GGA-PBEsol run on Ti2In3 (P4/m) finished: V/N = 19.2 Å^3/atom
G0W0 from r²SCAN run on Mg3ZnTe4 (I-42m) finished: calculated G₀W₀ quasiparticle band gap = 3.68 eV
HSE06+D3 run on ErBiCl6 (C2) finished: V/N = 29.4 Å^3/atom
r²SCAN run on Ru2TaIn (P4/mmm) finished: volumetric mass density = 12.85 g/cc, energy relative to competing phases = 16 meV atom⁻¹, E_coh = 6.15 eV/atom, electronic density of states at the Fermi level N(EF) = 0.27 per eV per atom
r²SCANh run on Bi4HfSi5O18 (Pm), non-spin-polarized finished: E_f = -2.48 eV/atom
PET-MAD run on Ta3Ru5B2 (P4/mbm), temperature: 1600 finished: maximum minus minimum axial CTE (300–1600 K, uMLIP MD) = 10.1 ×10⁻⁶ K⁻¹
r²SCAN run on (01-12) Ti8N5 surface (R-3m) finished: surface energy σ = 1.83 J m⁻²
r²SCAN+rVV10 run on Rh3TlPbSe2 (R-3m) finished: shear modulus = 50 GPa, Young's modulus (Y) = 129 GPa
BEEF-vdW, on RPBE's structures run on (102) CdGa2SnAs4 surface (I-42m) finished: BEEF-vdW adsorption energy of OOH = 3.35 eV, BEEF-vdW adsorption energy of OH relative to that of OOH = -3.26 eV
r²SCAN+rVV10 run on CsSn4S8 (R-3m) finished: V/N = 31.5 Å^3/atom
DD-RSH-CAM with spin-orbit coupling run on Ga2GeO5 (Pnnm) finished: calculated energy band gap = 6.46 eV
r²SCAN run on Mg4Ti2C (P-3m1), no spin finished: V/N = 18.2 Å^3/atom
HSE run on monoclinic fergusonite LuNbO4 finished: calculated Eg^dir = 5.31 eV
r²SCAN run on Pd5Pt4 (I4/mmm) finished: equilibrium crystal shape (ECS) elongation = 1.2, flatness of the crystal's equilibrium form = 1, percentage of total facet area from the dominant form in the equilibrium morphology = 48 %, mean specific surface energy of the Wulff polyhedron = 1.618 J m⁻², formation energy ΔEf for a 5 nm crystallite = 0.216 eV/atom, sphericity of the Wulff shape = 0.92
r²SCAN run on (211) WCr2 surface (I4/mmm), non-spin-polarized finished: E_vac − EF = 4.24 eV
r²SCAN run on CuMg26Se27 (Fm-3m) finished: largest atomic magnetic moment = 0.36 μ_B, saturation magnetisation μ_0M_s = 0.01 T, unsigned degree of spin polarisation at EF = 100 %, energy by which FM order is favored over the best competing order = 11 meV per magnetic atom
r²SCAN run on (10-1) Na2B2Se7 surface (C2/c) finished: surface energy σ = 0.14 J m⁻²
HSE run on BaGe4O9 (P321), neutral oxygen vacancy (V_O) finished: net magnetic moment of the vacancy supercell relative to the pristine supercell = 0.00 μ_B
r²SCAN run on antiperovskite Ca3BiN (Pm-3m), (110) surface (remark: on (110), nearest to Ca and N) finished: r2SCAN energy of H2 fragments coadsorbed on neighboring sites = -1.96 eV
r²SCAN+U run on Na2NpO4 (Pbca), neutral oxygen vacancy (V_O), O-rich growth conditions finished: E_f = 3.61 eV
HSE run on CaMg2P2 (P-3m1) finished: E_f = -1.08 eV/atom
r²SCAN+rVV10 run on Ag8TiS6 (Pna21) finished: V/N = 19.6 Å^3/atom; vs lab value: volume 19.98 Å³/atom (diffraction)
PBE0 run on Ca7ZnZr8(BO3)16 (R-3) finished: calculated energy band gap = 7.06 eV
r²SCAN run on V3W2O12 (Pbcn) finished: shear modulus = 36 GPa, Young's modulus (Y) = 94 GPa